Within GGA-PBEsol, N incorporated on the O sublattice (N(O)) (next to 2 Ti) in BaPbTi₂O₆ (I4mm) (1 in 24) is found to have a M_tot per cell of 1 Bohr magnetons and a largest atomic spin magnetic moment of 0.506 Bohr magnetons.
HfVO₄ (I-4m2) was studied in GGA-PBEsol, where its cell length a equals 3.843 Å, its lattice parameter c equals 9.931 Å, its density ρ equals 6.645 g/cc, its average nearest-neighbour interatomic distance equals 1.946 Å and its mean Hf–neighbor distance (6 nearest neighbors) equals 2.054 Å.
Bi incorporated on the Ge sublattice (Bi(Ge)) (next to 2 C) in Ge₃Si₂C (Imm2) (6.67% Bi) was studied in LDA, where its DOS within ~0.4 eV of EF equals 0.119 states/eV per atom.
Within LAK, Nb3AsP2 (Imm2) (remark: doubtful: it includes the strain energy of another functional's geometry) is found to have a formation energy from the elements of -0.9 eV/atom.
B incorporated on the C sublattice (B(C)) in calcite-type magnesium carbonate (12.5% B) was studied in LDA, where its M_tot per cell equals 1 Bohr magnetons and its largest atomic spin magnetic moment equals 0.274 Bohr magnetons.
In experiments on CdTe (F-43m), the ionisation energy is 5.7 eV. The (10-10) surface of wurtzite CdTe (P63mc) (16.2 Å film) was studied in r²SCAN, where its E_vac − E_VBM equals 5.6 eV.
the (110) barium tungstate surface (I4₁/amd) (11.3 Å film) was studied in GGA-PBEsol, where its specific surface energy equals 0.4 J/m².
the (001) Sc₂InN₃ surface (Immm) (14.4 Å film) was studied in GGA-PBEsol, where its average nearest-neighbour interatomic distance equals 2.170 Å, its film thickness t from the outermost nuclear positions equals 12.82 Å and its min. internuclear distance equals 2.116 Å.
Within GGA-PBEsol, the (001) surface of Pd4Se (P-421c) (5.6 Å film) is found to have an average nearest-neighbour interatomic distance of 2.391 Å, a film thickness t from the outermost nuclear positions of 5.226 Å and a min. internuclear distance of 2.365 Å.
Ca₂MoWO₈ (I-4) was studied in LDA, where its cell volume per atom equals 12 Å3/atom.
As measured, PtSi (Pnma) has a work function of 4.97 eV. the (010) MnP-type platinum silicide surface (3.6 Å film) was studied in GGA-PBE, where its E_vac − EF equals 5.1 eV.
When Mg0.5Zn0.5O (alloy) is measured, the band gap is 4.5 eV (film, metastable solid solution). Within GGA-PBE, MgZnO2 (R-3m) is found to have a calculated max. energy gap near EF of 2.437 eV and a calculated highest occupied to lowest unoccupied eigenvalue gap of 2.437 eV.
The (100) surface of ZrTiO4 (Pmn21) (5.9 Å film) was studied in GGA-PBE, where its E_vac − E_VBM equals 7.5 eV.
Within GGA-PBE, the (100) PdSeS surface (Pca2₁) (8.5 Å film) (remark: doubtful: it includes the strain energy of another functional's geometry) is found to have a specific surface energy of 0.6 J/m².
Within LDA, the (11-20) surface of MnFeNi (P3m1) (6.1 Å film) (remark: doubtful: it includes the strain energy of another functional's geometry) is found to have a specific surface energy of 3.4 J/m².
A neutral missing Zn atom (V(Zn)) (site 2 of 6) in Zn₆S₅Se (P3m1) (36-atom cell, from the pure elements) was studied in optB88-vdW (remark: doubtful: it includes the strain energy of another functional's geometry), where its E_f equals 2.8 eV.
A sheet of BiSbTe3 (R3m) (3 layers) was studied in RPBE+D3, where its calculated Eg equals 0.4 eV.
The (010) surface of SnGe2SeTe2 (Cm) (6.3 Å film) was studied in LDA, where its CBM depth below vacuum equals 4.3 eV.
Within PW91, NbMoAs₂ (P2₁/m) is found to have a DOS within ~0.2 eV of EF of 0.586 states/eV per atom.
Within HSE06+D3(BJ), Ga incorporated on the Zn sublattice (Ga(Zn)) (site 4 of 5) in ordered ZnS₀.₆Se₀.₄ (R3m) (6.67% Ga) is found to have a calculated highest occupied to lowest unoccupied eigenvalue gap of 0.000 eV.
Mg₂ZnCd₃O₆ (Cm) was studied in GGA-PBE, where its mh* (harmonic average over directions) equals 0.572 m₀ and its mixing enthalpy with respect to Cm MgZn₂O₃ and Cm MgCd₂O₃ equals 10.63 meV per atom.
Within GGA-PBEsol, the (0001) dhcp aluminum surface (4.7 Å film) is found to have an average nearest-neighbour interatomic distance of 2.824 Å, a film thickness t from the outermost nuclear positions of 2.380 Å and a min. internuclear distance of 2.824 Å.
Experimentally, AgGaSe2 (I-42d) has a volume of 24.26 Å³/atom (diffraction). Within GGA-PBE, chalcopyrite AgGaSe2 (I-42d) is found to have a cell volume per atom of 26 Å3/atom.
Within HSE06@PBE, a 2D slab of ordered In₀.₂₅Ga₀.₇₅Se (Cm) (1 layer) (remark: doubtful) is found to have an E_vac − E_VBM of 6.3 eV.
Y2Bi3SbO8Br2 (I4mm) was studied in GGA-PBEsol, where its density ρ equals 7.550 g/cc, its average nearest-neighbour interatomic distance equals 2.354 Å, its cell length a equals 5.431 Å, its lattice parameter c equals 18.11 Å, its mean Bi–neighbor distance (4 nearest neighbors) equals 2.241 Å and its mean Sb–neighbor distance (4 nearest neighbors) equals 2.125 Å.
Within revPBE, Pb₃CdS₄ (Pmmm) is found to have a calculated max. energy gap near EF of 0.212 eV and a calculated highest occupied to lowest unoccupied eigenvalue gap of 0.212 eV.
A (010) film of WZrSi2 (about 10 Å thick (on the ordered crystal's own axes), with Hf for the outermost Zr) was studied in r²SCAN, where its DOS within ~0.2 eV of EF equals 0.621 states/eV per atom.
Within optB88-vdW, HfTa₂WO₈ (P-1) (remark: doubtful: the cell and its end members may not have kept one structure) is found to have a mixing enthalpy with respect to C2/m HfW₃O₈ and C2/m HfTa₃O₈ of 13.04 meV per atom.
In experiments on bulk TaNO (P21/c), the band gap is 2.5 eV (approximate value). the (010) β-TaNO surface (10.1 Å film) was studied in HSE06@PBE, where its calculated Eg equals 1.7 eV.
Within GGA-PBE, L12 Ni3Pd (Pm-3m) is found to have a DOS within ~0.2 eV of EF of 1.690 states/eV per atom, an average vF of 2.566 10⁵ m/s, a DOS spin polarization near EF of -79.54 %, a largest atomic spin magnetic moment of 0.774 Bohr magnetons, an arithmetic mean of the Voigt and Reuss shear moduli of 82.05 GPa and a Hill-averaged Young's modulus of 214.3 GPa.
As measured, Sr2PdO3 (Immm) has a volume of 15.10 Å³/atom (diffraction). Sr₂PdO₃ (Immm) was studied in rev-vdW-DF2, where its cell volume per atom equals 15 Å3/atom.
Within GGA-PBEsol, CrMnTe₂ (R3m) is found to have a total magnetic moment per atom of 2.2 μB per atom.